formula  symmetry  system  theory  result  measured
ZnBe3Te4  I-42m  -  r²SCAN+rVV10  crystal density 5.27 g/cm³; decomposition energy (negative if stable) 10 meV per atom; cohesive energy of the solid 3.39 eV atom⁻¹  -
bismuth dioxide (BiO₂)  C2/c  no spin  r2SCAN  computed electronic band gap 1.63 eV  BiO2 (C2/c): optical gap = 2.0 eV (at an unstated temperature)
Mg13In3  P-6m2  -  r2SCAN  crystal density 3.07 g/cm³; decomposition energy (negative if stable) 3 meV per atom; cohesive energy of the solid 1.92 eV atom⁻¹; electronic density of states at the Fermi level N(EF) 0.39 per eV per atom  -
Nb6RuZn  Pm-3  (221) surface  r2SCAN  work function 3.78 eV  -
ordered Mg₀.₅Hg₀.₅Se  Pmn2₁  neutral vacant mercury site  r2SCAN  total magnetic moment difference (cell with one vacancy minus perfect cell) 0.00 Bohr magnetons  -
RuGa3  P42/mnm  -  r2SCAN  crystal density 7.34 g/cm³; decomposition energy (negative if stable) -69 meV per atom; cohesive energy of the solid 4.10 eV atom⁻¹  -
FO₅TiTlW (100)  Ima2  -  r2SCAN  specific surface energy 0.72 J m-2  -
ordered Hf₀.₂₅Zr₀.₇₅  P6₃/mmc  -  r2SCAN  shear modulus G 46 GPa; Young's modulus 120 GPa  -
CuO₂Pd  Pmna  -  r2SCAN  maximum local magnetic moment 0.58 Bohr magnetons; μ0M 0.00 T; energy advantage of parallel spin alignment over the best alternative arrangement -50 meV per magnetic atom  -
CN₂Ti₈  C2/m  slab: large  RPBE  ΔE_Cl (RPBE) -2.759 eV  -
Y4HfN5  I4  -  r2SCAN  Wulff shape elongation 1; particle flatness (Wulff model) 1.04; surface energy weighted by Wulff facet area fractions 1.212 J m-2; ΔEf (5 nm particle) -1.811 eV atom⁻¹; sphericity of the equilibrium crystal shape 0.81  -
BiMoO₄  Pna2₁  -  r2SCAN  formation enthalpy -1.78 eV atom⁻¹  -
Ir₇Ni₃ (11-2)  C2/m  -  RPBE  ΔE_H (RPBE) -0.45 eV; RPBE Ead(CH₃) 0.61 eV; RPBE adsorption energy difference ΔE_H − ΔE_CH₃ -1.06 eV  -
Mg7Hg4Zn4SnS16  I-4  -  r²SCANh  formation enthalpy -1.03 eV atom⁻¹  -
3R-Ni₁₉Pr₅  -  -  r2SCAN  crystal density 8.74 g/cm³; decomposition energy (negative if stable) 0 meV per atom; electronic density of states at the Fermi level N(EF) 0.70 per eV per atom  -
Rb2HgSnTe4  I-42m  -  HSE06  mean atomic volume 37.8 Å^3/atom  volume = 35.31 Å³/atom (100 K, diffraction)